DFT results

crystal; symmetry; functional; volume [Å³/atom]; measured
Ti15Sn4WO40; P1; r2SCANh; 10.8; -
Fe7Si; Pm-3; r2SCAN; 11.8; -
inverse perovskite Ca3SnO; -; r2SCANh; 22.4; volume = 22.59 Å³/atom (diffraction)
ordered In0.5Al0.5SiSe3; P4/mbm; r2SCAN+rVV10; 28.8; -
ScAs2I9; P1; r2SCAN+rVV10; 37.4; -
Nd3Ni2In2Sn5; Cmmm; r2SCAN; 23.9; -
TiNbB4; P6/mmm; r2SCAN; 8.9; -
BiGe24Si11O71F; P1; r2SCAN; 15.1; -